First-principles data

As measured, LiGaO2 (Pna21) has an optical gap of 5.6 eV (at an unstated temperature, on a sample made by ion exchange). Within DFT (PBEsol), lithium gallate (#65) is found to have a calculated smallest valence-to-conduction band gap at the same k-point of 2.684 eV.

InAlO3 (R3c) (+1.5% uniaxial strain along [1-100]) was studied in HSE06@PBE, where its calculated smallest valence-to-conduction band gap at the same k-point equals 3.965 eV.

Within HSEsol, ScGaS3 (#156) (at 1 gigapascals) is found to have a calculated smallest valence-to-conduction band gap at the same k-point of 2.338 eV.

Within DFT (PBE), YSc6GaN8 (#6) (remark: doubtful: the gap is so narrow that the bands may be crossed or inverted) is found to have a calculated smallest valence-to-conduction band gap at the same k-point of 0.142 eV.

Experiment gives unstrained WMoSe4 (alloy, P63/mmc) a smallest direct gap of 1.6 eV (80 K, reflectance). Within PBE+D3(BJ), WMoSe4 (#51) (under biaxial strain of -2% in the (100) plane) is found to have a calculated smallest valence-to-conduction band gap at the same k-point of 0.918 eV.

As measured, unstrained SrTiO3 (cubic perovskite, Pm-3m) has a smallest direct gap of 3.75 eV (Γ-Γ). Within r2SCAN meta-GGA, SrTiO3 (P63/mmc) (-1% uniaxial strain along [1-100]) is found to have a calculated smallest valence-to-conduction band gap at the same k-point of 2.277 eV.

Within HSE06 hybrid DFT, half-Heusler TaFeSb (under biaxial strain of -0.5% in the (001) plane) (remark: doubtful: the differences between the cells may be largely numerical noise or rounding) is found to have a calculated smallest valence-to-conduction band gap at the same k-point of 2.465 eV.

InGaSe2 (#164) (under biaxial strain of +1.2% in the (0001) plane) was studied in HSEsol, where its calculated smallest valence-to-conduction band gap at the same k-point equals 0.862 eV.

InGa3Se3S (P3m1) was studied in GLLB-SC, where its calculated smallest valence-to-conduction band gap at the same k-point equals 1.459 eV.

Within HSE06 hybrid DFT, SnSiO4 (#65) (under biaxial strain of +1.6% in the (001) plane) is found to have a calculated smallest valence-to-conduction band gap at the same k-point of 3.472 eV.

CaMg2Bi2 (#164) (ε = -4.5% along [11-20], all other strain components zero) was studied in B3LYP, where its calculated smallest valence-to-conduction band gap at the same k-point equals 1.899 eV.

Within HSE06@PBE, Cs2Nb2I3Br3 (#38) is found to have a calculated smallest valence-to-conduction band gap at the same k-point of 1.644 eV.